Simulation summary

MgS₃Se₃Zn₅ [P3m1, #156], V_Se[0] defect (site 3 of 3), 36-atom simulation cell | HSE06@PBE (remark: doubtful: the step to a band edge, which was taken from another method's bands, may not hold here) | calculated width of the largest electronic gap close to EF: 2.674 eV | calculated energy of the lowest unoccupied state relative to the highest occupied state: 2.674 eV
ordered AlTe₀.₅Se₀.₅, Pb_Al defect (next to 1 Al and 3 Te) in a sheet, 1 of 18 replaced | HSEsol | calculated width of the largest electronic gap close to EF: 1.207 eV | calculated energy of the lowest unoccupied state relative to the highest occupied state: 0.467 eV | maximum local spin moment: 0.118 μ_B
Ge₂Sb₄SeTe₇ [P1, #1], V_Te[0] defect (site 5 of 7), 28-atom simulation cell | DFT-r2SCAN (remark: doubtful) | calculated width of the largest electronic gap close to EF: 0.298 eV | calculated energy of the lowest unoccupied state relative to the highest occupied state: 0.298 eV
B20 RuSi | vdW-DF-C09 | calculated width of the largest electronic gap close to EF: 0.236 eV | calculated energy of the lowest unoccupied state relative to the highest occupied state: 0.236 eV [lab value: band gap = 0.31 eV (activated resistivity)]